Simulation summary

When the potassium silver vanadium sulfide K<sub>2</sub>AgVS<sub>4</sub> [Fddd] is calculated with PBE0, the calculated electronic band gap is 3.10 eV. We ran PBE0 on tetragonal thallium monoselenide and found that its calculated electronic band gap is 1.47 eV. As measured, it has a band gap of 0.74 eV. When hafnium germanate (HfGeO<sub>4</sub>) [I4<sub>1</sub>/a] is calculated with PBE0, the calculated electronic band gap is 7.00 eV. We ran LAK on orthorhombic perovskite lanthanum scandate (on the r2SCAN structure) and found that its calculated electronic band gap is 4.71 eV. As measured, it has a band gap of 6.0 eV (onset of optical conductivity). We ran SCAN on Zn3P2S8 [P-4n2] and found that its calculated electronic band gap is 2.74 eV. As measured, it has a band gap of 3.12 eV (optical). We ran r²SCAN0 on vysotskite (palladium sulfide) and found that its calculated electronic band gap is 1.64 eV. Experimentally, it has a band gap of 1.6 eV (approximate, n-type). When sodium lutetium sulfide (NaLuS<sub>2</sub>) [R-3m] (on the r2SCAN structure) is calculated with G0W0 from HSE06, the calculated electronic band gap is 4.15 eV. We ran DD-RSH-CAM with spin-orbit coupling on orthorhombic palladium diselenide (on the r2SCAN structure) and found that its calculated electronic band gap is 1.10 eV. Measurements on PdSe2 (Pbca) find a band gap of 0.5 eV (layered pentagonal, optical transmission and reflection). When ZnCr2O4 [Fd-3m] is calculated with rev-vdW-DF2, the calculated electronic band gap is 1.59 eV. We ran r²SCAN on rock-salt KCl [Fm-3m] and found that its calculated electronic band gap is 5.83 eV. In the lab, it shows a band gap of 8.5 eV (NaCl structure, approximate value). When the thallium mercury chloride TlHgCl<sub>3</sub> [Pnma] (on the r2SCAN+rVV10 structure) is calculated with HSE06, the calculated electronic band gap is 3.45 eV. Experiment gives it a band gap of 2.74 eV (single crystal, 292 K, optical absorption edge). We ran HSEsol on ZnNa<sub>2</sub>Ge<sub>2</sub>S<sub>6</sub> [Cc] and found that its calculated electronic band gap is 3.47 eV. As measured, it has a band gap of 3.25 eV. When pyrite iron disulfide is calculated with revTPSS, the calculated electronic band gap is 0.49 eV. We ran HSE06 with spin-orbit coupling on orthorhombic cesium lead bromide [Pnma] (on the r2SCAN+rVV10 structure) and found that its calculated electronic band gap is 1.50 eV. When CaMn2O4 [Pbcm] is calculated with PBE+D3, the calculated electronic band gap is 1.56 eV. We ran PBE0 on iron phosphorus trisulfide (FePS<sub>3</sub>) [C2/m] (on the r2SCAN+rVV10 structure) and found that its calculated electronic band gap is 3.39 eV. When plattnerite (lead dioxide) is calculated with PBE0, the calculated electronic band gap is 0.85 eV. Measurements on it find an optical gap of 1.7 eV (β). When AgPdI3O9 [No. 2] is calculated with HSEsol, the calculated electronic band gap is 3.52 eV. When scheelite YLF (on the r2SCAN structure) is calculated with HISS, the calculated electronic band gap is 11.52 eV. When LiYF4 (I41/a) is measured, the band gap is 10.0 eV (scheelite). When monoclinic HfO2 [P21/c] is calculated with r²SCANh, the calculated electronic band gap is 5.49 eV. Experiment gives it a band gap of 5.8 eV (monoclinic). When Ca5(BO3)3F [Cm] (on the r2SCAN structure) is calculated with evGW0, the calculated electronic band gap is 7.70 eV. When P-phase NaNbO3 [Pbcm] is calculated with revPBE, the calculated electronic band gap is 2.52 eV. As measured, NaNbO3 (Pbcm) has a band gap of 3.48 eV. We ran r²SCAN with spin-orbit coupling on aluminum antimonide (AlSb) [F-43m] (on the r2SCAN+rVV10 structure) and found that its calculated electronic band gap is 1.28 eV. When it is measured, the band gap is 1.6 eV (zincblende, 0 K). We ran r²SCAN+D3 on MgCs<sub>2</sub>Ge<sub>3</sub>Se<sub>8</sub> [P2<sub>1</sub>2<sub>1</sub>2<sub>1</sub>] and found that its calculated electronic band gap is 1.93 eV. As measured, MgCs2Ge3Se8 (P212121) has a band gap of 2.04 eV (orthorhombic). When strontium copper oxychloride (Sr<sub>2</sub>CuO<sub>2</sub>Cl<sub>2</sub>) [I4/mmm] is calculated with r²SCANh, the calculated electronic band gap is 2.02 eV. Measurements on it find an optical gap of 2.0 eV (roughly, at the peak of the charge-transfer exciton, at an unstated temperature, from the optical absorption spectrum). We ran B3LYP on spinel CdEr<sub>2</sub>S<sub>4</sub> (on the r2SCAN structure) (remark: 4f levels left out) and found that its calculated electronic band gap is 2.46 eV. In the lab, CdEr2S4 (Fd-3m) shows a band gap of 1.8 eV (spinel). We ran G0W0 from r²SCAN, plus r²SCAN's shift by spin-orbit coupling on K4Nb2S11 [Pca21] (on the r2SCAN+rVV10 structure) and found that its calculated electronic band gap is 2.87 eV. When barium magnesium tantalate (Ba<sub>3</sub>MgTa<sub>2</sub>O<sub>9</sub>) [P-3m1] (on the r2SCAN structure) is calculated with r²SCANh, the calculated electronic band gap is 4.71 eV. We ran an optimally tuned hybrid on the cesium thulium zinc telluride CsTmZnTe<sub>3</sub> [Cmcm] (on the r2SCAN+rVV10 structure) (remark: 4f levels left out) and found that its calculated electronic band gap is 2.65 eV. When Rb<sub>4</sub>GeP<sub>4</sub>S<sub>12</sub> [C2/c] is calculated with PBEsol, the calculated electronic band gap is 2.09 eV. Experimentally, Rb4GeP4S12 (monoclinic) has a band gap of 3.0 eV. When the barium tantalum selenide Ba<sub>3</sub>Ta<sub>2</sub>Se<sub>9</sub> [P2<sub>1</sub>/c] (on the r2SCAN+rVV10 structure) is calculated with HSE06 with spin-orbit coupling, the calculated electronic band gap is 1.89 eV. In experiments on it, the band gap is 1.6 eV (monoclinic Ba3TM2Se9 type, powder, 298 K, UV-vis diffuse reflectance). When ilmenite cobalt titanate (on the r2SCAN+U structure) is calculated with G0W0 from r²SCAN with spin-orbit coupling, the calculated electronic band gap is 2.48 eV. Experiment gives CoTiO3 (R-3) a band gap of 2.36 eV (powder, UV-vis absorption).